Simulation summary

Q: What does GGA-PBEsol give for Mn2Ir4HgGe (R-3m) (+1.5% biaxial strain in the (0001) plane)?
A: The near-Fermi-level density of states (DOS, window half-width ≈ 0.2 eV) is 0.617 states/eV per atom, the spin polarization near the Fermi level is 86.39 % and the largest on-site spin moment is 3.470 μB.

Task: estimate the LDA (VWN) result for A-Gd$_2$O$_3$ (+1% (0001) biaxial strain, out-of-plane dimension fixed).
Answer: largest on-site spin moment 6.876 μB

Task: estimate the GGA-PBE result for Na$_5$AuO$_2$S (P4/mmm) (-2.4% (001) biaxial strain, out-of-plane dimension fixed).
Answer: mean NN distance 2.259 Å, shortest center-to-vertex distance in the S coordination polyhedron 2.991 Å and d$_{max}$ from S to its first coordination shell 3.169 Å

Task: estimate the GGA-PBEsol result for alpha-Hg (R-3m).
Answer: mean atomic volume 23.7 Å^3/atom
Experimentally, it has a volume of 23.35 Å³/atom (diffraction).

Task: estimate the GGA-PBEsol result for Fe$_3$CoMn$_3$ (Cm) (remark: doubtful).
Answer: near-Fermi-level density of states (DOS, window half-width ≈ 0.2 eV) 1.535 states/eV per atom

Task: estimate the r²SCAN result for AgCuIn4 (I422).
Answer: mean atomic volume 20.9 Å^3/atom

Q: What does r2SCAN+rVV10 give for PbGe$_3$Se$_4$ (Pm) ((001) biaxial strain, ε = -1.5%)?
A: The calculated minimum direct band gap is 0.998 eV.

Q: What does CHGNet 0.3.0 (machine-learned potential) give for CdZnW2O8 (P2)?
A: The mean atomic volume is 12.4 Å^3/atom.